Within PBE, ordered Sn0.5Ge0.5Te [#6] is found to have a mean atomic volume of 31.2 Å³ per atom.

ordered LiTa0.5Nb0.5O3 [#146] (+3% (0001) biaxial strain) was studied in PET-MAD-S 1.6 (machine-learned potential), where its mean atomic volume equals 11.7 Å³ per atom.

Ta2O5 [Cmmm] (-3% biaxial strain in the (001) plane) was studied in PBE, where its mean atomic volume equals 13.4 Å³ per atom. In experiments on unstrained Ta2O5 (Pmmm), the volume is 12.73 Å³/atom (diffraction).

cadmoselite (cadmium selenide) was studied in PBEsol, where its mean atomic volume equals 28.2 Å³ per atom. In the lab, it shows a volume of 28.05 Å³/atom (diffraction).

Within rigid-ion Morse (force field), ordered Sr0.5Ca0.5TiO3 [#121] (-2.4% (001) biaxial strain) is found to have a mean atomic volume of 11.4 Å³ per atom.

Within PBEsol, ZrLa2SrO6 [#14] is found to have a mean atomic volume of 15.6 Å³ per atom.

Cd5MgS3Se3 [#6] was studied in PBE, where its mean atomic volume equals 27.8 Å³ per atom.

Cd2HgS2Se [#156] (-2.4% (0001) biaxial strain) was studied in LAK, where its mean atomic volume equals 27.4 Å³ per atom.

Within PBE, Al2LuYO6 [#146] is found to have a mean atomic volume of 10.4 Å³ per atom.

dhcp Al [P63/mmc] (+3% biaxial strain in the (0001) plane) was studied in PBEsol, where its mean atomic volume equals 16.6 Å³ per atom. In experiments on unstrained Al (Fm-3m), the volume is 16.60 Å³/atom (diffraction).

CuAlO2 (copper aluminum oxide) [#107] (8 GPa) was studied in r2SCAN+D3(BJ), where its mean atomic volume equals 11.1 Å³ per atom. Experimentally, CuAlO2 (R-3m) at ambient pressure has a volume of 10.04 Å³/atom (diffraction).

Li3TaO4 (lithium orthotantalate) [#31] (ε_[001] = +1%, uniaxial) was studied in r2SCAN, where its mean atomic volume equals 11.2 Å³ per atom. Experiment gives unstrained Li3TaO4 (C2/c) a volume of 9.43 Å³/atom (293 K, diffraction).